DFT results

compound & space group & system & experimental value & theory & remark & result \\
\hline
hexagonal La3Pd2NiSn3 (10-10) & P-62m & 19.7 Å thick & - & DFT-HSE06 & - & vacuum work function 2.67 eV \\
tetragonal CoPtNiAl3 & P4/mmm & palladium at the nickel position (PdNi), on 1 of 8 sublattice sites & - & DFT-PBEsol & - & near-Fermi-level density of states (DOS, window half-width ≈ 0.4 eV) 0.447 states/eV per atom \\
scheelite-type LuVO4 & I41/a & Gd substituting for V, 1 in 4 & undoped LuVO4 (I41/amd): band gap = 3.76 eV (optical absorption) & DFT-HSE06 & doubtful & calculated maximum bandgap in the neighbourhood of the Fermi energy 2.207 eV \\
La5In2As & I4/mcm & Sn substituting for As, 1 in 4 & - & DFT-r2SCAN & - & a 8.813 Å; unit cell dimension c 12.88 Å; average bond length at the dopant site (10 nearest neighbors) 3.483 Å; atomic volume change ΔΩ/Ω_0 1.511 % \\
CaRuIrSi2 & I-4m2 & (100) surface, 8.2 Å film & - & rev-vdW-DF2 & - & near-Fermi-level density of states (DOS, window half-width ≈ 0.2 eV) 0.572 states/eV per atom \\
rhombohedral Y4SeS2 (11-20) & R-3m & 9.6 Å thick & - & DFT-PBEsol & - & E_surf 1.15 J/m2 \\
3R-ScCuO2 & - & - & optical gap = 3.88 eV (3-layer polytype, powder, UV-vis absorption spectra) & DSH & - & calculated maximum bandgap in the neighbourhood of the Fermi energy 4.530 eV; calculated occupied-unoccupied gap 4.530 eV \\
hexagonal Ti4C2SbP & P-6m2 & tin at the antimony position (SnSb), on 1 of 4 sublattice sites & - & MACE-MPA-0 (machine-learned potential) & - & ΔE_sub -0.14 eV \\
orthorhombic Sc2ZrO (100) & Cmmm & 4.8 Å thick & - & r²SCAN+D3(BJ)-ATM & - & vacuum work function 3.50 eV \\
monoclinic CuAg5As2S8 & C2 & - & - & rMS-RPBEl & doubtful: it includes the strain energy of another functional's geometry & ΔE_f 0.01 eV per atom \\
monoclinic CsAuSe2S & C2/c & neutral vacant sulfur site (VS), 30-atom cell, chemical potentials of the pure elements & - & MACE-MPA-0 (machine-learned potential) & doubtful: it relaxed to a cell whose proportions differ from the given one's by over 8% & formation energy E_f 0.22 eV \\
tetragonal YPd9In2 & P4/mmm & neutral palladium-on-indium antisite defect (PdIn), simulation box of 24 atoms & - & DFT-r2SCAN & - & mean outward NN displacement Δr around the defect -0.012 Å; greatest distance moved by any host atom 0.023 Å \\
rhombohedral ordered In0.25Ga0.75S & R3m & - & - & r²SCAN+D3(BJ) & - & a 3.653 Å; unit cell dimension c 47.22 Å \\
rhombohedral MoCr7 & R-3m & iron at the chromium position (FeCr) (site 3 of 3), on 1 of 28 sublattice sites & - & r²SCAN+rVV10 & doubtful: the cells may be in different spin or electronic states, so their differences needn't come from the stated change & near-Fermi-level density of states (DOS, window half-width ≈ 0.4 eV) 0.257 states/eV per atom; spin polarization P close to the Fermi level 5.26 %; net spin magnetic moment per cell 1.764 μB; highest spin magnetic moment among all atomic sites 2.590 μB \\
RuNi & P3m1 & (11-20) surface, 7.9 Å film & - & r²SCAN+rVV10 & - & vacuum work function 4.56 eV \\
Na2TaBiO6 & R3 & Hg substituting for Na (site 2 of 2), 1 in 8 & - & TASK & - & calculated maximum bandgap in the neighbourhood of the Fermi energy 1.583 eV; calculated occupied-unoccupied gap 0.000 eV \\